r²SCAN gives Gd3Ga5O12(110) [Ia-3d] an E_surf of 1.87 J/m².
r2SCAN+rVV10 gives CsCu2VS4 [Ama2] a formation enthalpy of -1.00 eV per atom.
r²SCAN predicts that Zr2NbGe2 [P4/mbm] has a bulk modulus B of 150 GPa.
r2SCAN+rVV10 gives TaN2H2 [R3m] a G of 63 GPa and a Young's modulus E of 152 GPa.
HSE06+D3 gives UGeTe4 [Cmc21] a maximum on-site magnetic moment of 2.04 μ_B and a μ_0M_s of 0.00 T.
r²SCAN predicts that CaPd9Hg2(118) [I4/mmm] has an E_surf of 1.24 J/m².
r2SCAN+U gives the (01-12) face of AgFe(CO3)(SeO3) [R3] (remark: may be polar) an E_surf of 0.36 J/m².
r²SCAN predicts that Nb3Ir2B4 [Immm] has a mean atomic volume of 11.4 Å³/atom.
r²SCAN gives KSc9Zr4O2 [P-6m2] (remark: the magnetic order is undecided) a net spin moment of 0.19 μ_B/atom.
r²SCAN predicts that Ti16Ge5N12(0001) [P-6m2] has a r2SCAN molecular adsorption energy of H2O of -0.11 eV.
r2SCAN+rVV10 gives HfNF [Pmmn] a formation enthalpy of -2.84 eV per atom.
r²SCAN gives a He_{i} center in YCo3Ge2 [P6/mmm] a binding energy of a single interstitial He atom of -1.91 eV, a relaxation volume of one He interstitial of 3.7 Å^3 and a change in the cell's net magnetic moment due to a single helium interstitial of 0.00 μ_B.
Experimentally, GaAsO4 (P3121) has a formation enthalpy of -240.6 kcal/mol (298 K). r²SCAN gives GaAsO4 [P-42_1m] a formation enthalpy of -1.61 eV per atom.
r2SCAN+rVV10 gives AlCrS3 [P3m1] (remark: the magnetic order is undecided) a maximum on-site magnetic moment of 2.78 μ_B, a μ_0M_s of 0.36 T and an energy gain of the FM state over the most stable alternative spin configuration of 0.0 meV per magnetic atom.
r²SCAN predicts that Pd3Te4 [C2/m] has a mean atomic volume of 23.6 Å³/atom.
r²SCAN predicts that Y5Pd13 [Pm] has a mean atomic volume of 18.5 Å³/atom.
r²SCAN gives Ga2Zr7N7 [P4/nmm] a bulk modulus B of 190 GPa.
r²SCAN predicts that ordered CoSb1.5As0.5 [P-1] has a density ρ of 8.20 g/cm3, a ΔE vs. competing phases of 40 meV per atom, a cohesive energy of the solid of 3.46 eV per atom and an electronic DOS g(EF) of 0.05 per eV per atom.
r²SCAN gives the (010) surface of Sc4Os3In [Cmmm] an E_surf of 1.80 J/m².
r2SCAN+rVV10 predicts that RbYS2(10-14) [R-3m] has a valence band maximum below the vacuum level of 4.82 eV.
HSE06 predicts that Ca3V12O29(BO3) [P1] has a theoretical band gap of 1.85 eV.
r2SCAN+rVV10 gives Se8S [C2] a G of 11 GPa and a Young's modulus E of 28 GPa.
r²SCAN predicts that Cd3Ga2Te2O12 [I4_1/acd] has a mean atomic volume of 12.7 Å³/atom.
Measurements on Cs2MoO4 (Pnma) find a volume of 23.15 Å³/atom (diffraction). r2SCAN+U+rVV10 gives alpha-Cs2MoO4 [Pnma] a mean atomic volume of 22.4 Å³/atom.